Simulation summary

RbO4I (F-43m) by PBE0 -> calculated direct band gap 4.610 eV
SrSc2PbO6 (R32) by WC -> calculated direct band gap 0.443 eV
MnGeO3 (R-3), on the lattice of MnSnO3 by AM05 -> calculated direct band gap 0.525 eV
CuAg3I4 (R-3m) by HSEsol -> calculated direct band gap 1.503 eV
antifluorite Mg2Ge, at 0.5 GPa by HSE06@PBE -> calculated direct band gap 1.788 eV [measured: Mg2Ge (fluorite, Fm-3m) at ambient pressure: smallest direct gap = 1.6 eV (Γ15 to Γ1 transition, from optical spectra)]
SnMgO2 (P21/m), -0.5% uniaxial strain along [010] by r2SCAN0 -> calculated direct band gap 4.003 eV
epsilon-FeSi, +2% biaxial strain in the (111) plane by PBE0 -> calculated direct band gap 2.268 eV [measured: unstrained FeSi (P213): smallest direct gap = 0.08 eV (single crystal, 4.2 K, infrared reflectivity and THz spectroscopy)]
alpha-CdSO4, +3% biaxial strain in the (001) plane by AM05 -> calculated direct band gap 3.035 eV
CSiO4 (F-43m) by GW (G0W0@PBE) -> calculated direct band gap 8.406 eV
TaScBa2O6 (Pmm2), -2% biaxial strain in the (010) plane by LAK -> calculated direct band gap 1.800 eV [measured: unstrained TaScBa2O6 (Fm-3m): band gap = 4.66 eV (powder, diffuse reflectance)]
ordered AlTa0.5Nb0.5O4 (Cm) by GW (G0W0@PBE) -> calculated direct band gap 5.919 eV
Al2InYN4 (P2/m) by mBJ -> calculated direct band gap 2.533 eV